Crystal & Symmetry & Case & Theory & Remark & Result & experiment \\
\hline
cubic FrCdCl$_3$ & No. 221 & +1.5% shear deformation between [110] and [001] & r²SCAN+SOC & - & theoretical minimum direct energy gap 2.669 eV & - \\
tetragonal Ga$_4$BAs$_5$ & No. 119 & +2% strain along [100], no Poisson relaxation & revPBE0 & - & theoretical minimum direct energy gap 1.683 eV; E$_{strain}$ 3.987 meV per atom; uniaxial stress (tension positive) 2.961 GPa & - \\
monoclinic K$_5$H$_3$F$_2$ & No. 12 & - & HSE06 hybrid DFT & - & theoretical minimum direct energy gap 5.215 eV & - \\
tetragonal RbCdP & No. 129 & - & HSE06 hybrid DFT & - & theoretical minimum direct energy gap 1.156 eV & - \\
orthorhombic RbSr$_2$TaO$_5$ & No. 71 & - & DFT (PBEsol) & - & theoretical minimum direct energy gap 3.477 eV & - \\
trigonal AlSnO$_3$ & No. 162 & - & DFT (PBEsol) & - & theoretical minimum direct energy gap 1.986 eV & - \\
tetragonal InGa$_2$N$_3$ & No. 119 & [001] axis strained uniaxially by +1.5% & DFT (PBEsol) & - & theoretical minimum direct energy gap 0.634 eV & - \\
tetragonal K$_3$VO$_4$ (tripotassium orthovanadate) & No. 121 & under biaxial strain of +2% in the (001) plane & LC-ωPBE & - & theoretical minimum direct energy gap 10.69 eV & - \\
rhombohedral Li$_4$PbSb$_2$ & No. 166 & - & DD-r²SCANH & - & theoretical minimum direct energy gap 1.657 eV & - \\
cubic Ba$_2$AuP & No. 225 & under biaxial strain of -0.75% in the (111) plane & DFT (PBEsol) & - & theoretical minimum direct energy gap 0.768 eV & - \\
tetragonal LiIn$_2$SbTe$_2$ & No. 119 & under biaxial strain of +1.5% in the (110) plane & HSE06 hybrid DFT & - & theoretical minimum direct energy gap 1.040 eV; E$_{strain}$ 1.824 meV per atom; mean in-plane stress σ$_∥$ (positive = tensile) 0.569 GPa & - \\
orthorhombic Ag$_2$SnTe$_3$ & No. 36 & - & mTASK & - & theoretical minimum direct energy gap 0.478 eV & - \\
pyrite-type SnO2 & Pa-3 & +1% uniaxial strain along [111], other dimensions held & DD-RSH-CAM & - & theoretical minimum direct energy gap 3.671 eV & unstrained SnO2 (rutile, P42/mnm): band gap 3.7 eV \\
trigonal Sn$_2$Be$_2$SSe$_3$ & No. 156 & - & B3LYP & - & theoretical minimum direct energy gap 1.164 eV & - \\
rhombohedral CuCNTe & No. 160 & - & DD-r²SCANH & - & theoretical minimum direct energy gap 2.960 eV & - \\
orthorhombic ScZnGaO$_4$ & No. 74 & - & evGW0@r²SCAN & - & theoretical minimum direct energy gap 4.956 eV & - \\
tetragonal MgAg$_2$SnSe$_4$ & No. 111 & - & HSE06 hybrid DFT & - & theoretical minimum direct energy gap 0.944 eV & - \\
Cd3HgS3Se & R3m & - & r2SCAN meta-GGA & - & theoretical minimum direct energy gap 0.894 eV & - \\
LiNbO3-type zinc tin trioxide & No. 161 & [0001] axis strained uniaxially by +0.75% & DD-r²SCANH & - & theoretical minimum direct energy gap 4.093 eV & unstrained ZnSnO3 (R3c): band gap 3.4 eV \\
Ba2SrPbPt2O6 & Cm & +1.6% biaxial strain in the (010) plane, other dimensions held & vdW-DF-cx & - & theoretical minimum direct energy gap 0.917 eV & - \\
monoclinic Li$_3$TaO$_4$ (trilithium tantalate) & No. 12 & under biaxial strain of -2% in the (001) plane & DFT (PBEsol) & - & theoretical minimum direct energy gap 2.487 eV & unstrained Li3TaO4 (alloy, Fm-3m): smallest direct gap 4.95 eV (diffuse reflectance) \\
Tl2O & P-3m1 & - & HSE06 hybrid DFT & - & theoretical minimum direct energy gap 1.175 eV & - \\
tetragonal Rb$_2$SnBr$_6$ (rubidium hexabromostannate(IV)) & No. 87 & - & evGW0@r²SCAN & - & theoretical minimum direct energy gap 3.897 eV & - \\
rhombohedral SnGe$_6$Si & No. 160 & - & HSE06 hybrid DFT & doubtful & theoretical minimum direct energy gap 0.230 eV & - \\
ZnTiO3 & Cmc21 & - & HSE06 hybrid DFT & - & theoretical minimum direct energy gap 4.131 eV & ZnTiO3 (R-3): band gap 3.1 eV \\
orthorhombic Hg$_3$BeSeTe$_3$ & No. 25 & - & MN15 & - & theoretical minimum direct energy gap 1.683 eV & - \\
delafossite YCuO$_2$ & No. 166 & - & B3LYP & - & theoretical minimum direct energy gap 4.717 eV & - \\
monoclinic GeO$_2$ (germanium oxide) & No. 14 & lattice fixed to that of TiO$_2$ & DD-RSH-CAM & - & theoretical minimum direct energy gap 4.242 eV & unstrained GeO2 (rutile, P42/mnm): band gap 4.68 eV \\
monoclinic Mo$_3$SSe$_4$Te & No. 8 & (100) in-plane biaxial strain of -3.6%, no out-of-plane cell relaxation & HSE06+D3(BJ) & - & theoretical minimum direct energy gap 1.797 eV & - \\
tetragonal MgCd$_2$WN$_4$ & No. 121 & lattice fixed to that of MgZn$_2$WN$_4$ & r2SCAN meta-GGA & - & theoretical minimum direct energy gap 3.108 eV & - \\
cinnabar (HgS) & P3221 & - & HSE06+D3(BJ) & - & theoretical minimum direct energy gap 2.322 eV & band gap 2.0 eV (α (cinnabar, hexagonal)) \\
orthorhombic HfPbGe$_2$O$_8$ & No. 47 & lattice fixed to that of HfSnGe$_2$O$_8$ & GW (G0W0 from PBEsol) & - & theoretical minimum direct energy gap 2.140 eV & - \\